Crystal, Space group, Case, Method, Remark, Result, expt.
BaGe5 (110) surface, Imma, thickness t = 6.3 Å, WC, -, DOS within ~0.2 eV of E_F 0.250 states/eV per atom, -
GaAl2PAs2, Imm2, "(010) surface, 6.0 Å film", GGA-PBE, -, conduction band minimum below the vacuum level 4.86 eV, -
GeHf2N8Si3, Cm, -, GGA-PBE, -, volumetric mass density 6.813 g/cm^3; mean nearest-neighbour distance 1.870 Å; length of lattice vector a 10.16 Å; length of lattice vector b 5.853 Å; lattice parameter c 6.192 Å; cell angle beta (conventional cell) 124.1 °, -
Hf2NbO8W, P1, -, PET-MAD-S 1.6 (machine-learned potential), -, aggregate shear-wave velocity V_S 2.981 km/s; Debye temperature derived from elastic moduli 446.7 K, -
I-copper tungsten sulfide, -, "2D sheet, 1 ML", HSE03, -, conduction band minimum below the vacuum level 3.96 eV, -
AsPSnZn, Cc, -, WC, doubtful: it includes the strain energy of another functional's geometry, formation energy -0.12 eV atom⁻¹, -
Nb3O8Ta, Cmmm, -, MACE-MPA-0 (machine-learned potential), -, bulk modulus K 239 GPa, -
CSTl2V, P-6m2, -, GGA-PBE, -, DOS within ~0.4 eV of E_F 0.474 states/eV per atom; spin polarization near E_F 58.93 %; largest on-site spin moment 0.866 Bohr magnetons, -
TiCo2Mn, Fm-3m, "(110) surface, 8.0 Å film", LDA, doubtful, spin polarization near E_F 13.08 %, -
alpha-titanium tribromide, -, "Mn_Ti, dopant: Mn, 12.5%", rev-vdW-DF2, -, length of lattice vector a 6.358 Å; lattice parameter c 18.55 Å; mean distance between the dopant and its 6 nearest neighbours 2.632 Å; relative change in volume per atom 0.989 %, -
Mg2PBr, R3m, "(11-20) surface, 12.7 Å film", PBE+D3, -, conduction band minimum below the vacuum level 4.48 eV, -
Co4Cu3Ag, P-6m2, -, LDA, -, net magnetization 0.74 μB/atom, -
PtTe (11-20) surface, R-3m, thickness t = 7.9 Å, GGA-PBEsol, -, WF 4.86 eV, -
barium monosilicide, Cmcm, -, MACE-MPA-0 (machine-learned potential), -, atomic volume 31.6 Å3/atom, volume = 30.97 Å³/atom (diffraction)
NbO10P2Ta, P4mm, -, SevenNet-l3i5+D3(BJ) (machine-learned potential), -, G_H 61.40 GPa; Hill-averaged Young's modulus 157.2 GPa; maximum zone-centre vibrational frequency of the computational cell 1133 cm-1; alloy formation enthalpy from the P4/nmm parent compounds NbPO5 and TaPO5 1.334 meV per atom; Poisson's ratio (Hill) 0.280; longitudinal acoustic velocity (polycrystalline average) 6.462 km/s, -
GeSiTh2, -, "(010) surface slab, roughly 12 angstroms thick, using the ordered phase's crystallographic axes, outermost thorium atoms replaced by scandium", GGA-PBEsol, -, mean nearest-neighbour distance 2.808 Å; thickness between the outermost atoms 10.09 Å; substituent–host NN distance in the slab 2.696 Å, -
CNTiZr, R3m, "B_C, substitution level 1/7", GGA-PBEsol, -, DOS within ~0.4 eV of E_F 0.294 states/eV per atom, -
AlCu2GaSe4, I-4, "neutral V_Ga, 40 atoms per supercell, pure elements as reference", GGA-PBEsol, -, ΔE_f 2.53 eV, -
As2SSe2, Cm, -, PBE+D3(BJ), -, atomic volume 22.2 Å3/atom, -
PdNiSi2, Pmm2, "(110) surface, 9.1 Å film", GGA-PBEsol, -, surface energy 1.01 J m⁻², -
InBP2, R3m, "(11-20) surface, 3.7 Å film", GGA-PBE, -, conduction band minimum below the vacuum level 4.18 eV, -
rock-salt magnesia, -, "As_O, substitution level 1/27", GGA-PBE, -, length of lattice vector a 4.315 Å; mean distance between the dopant and its 6 nearest neighbours 2.372 Å; relative change in volume per atom 4.918 %, -
stishovite (SiO2), P42/mnm, "P substituting for O, under +1% of biaxial strain in the (001) plane, 1 in 16", GGA-PBE, -, length of lattice vector a 4.276 Å; lattice parameter c 2.787 Å; mean distance between the dopant and its 3 nearest neighbours 2.049 Å; relative change in volume per atom 4.057 %, -
cubic diamond (carbon), -, "(110) surface plane, 16.4 Å slab, dangling bonds saturated with H", GGA-PBEsol, -, calculated lowest direct bandgap 2.032 eV, "bulk C (diamond, Fd-3m): smallest direct gap = 7.3 eV"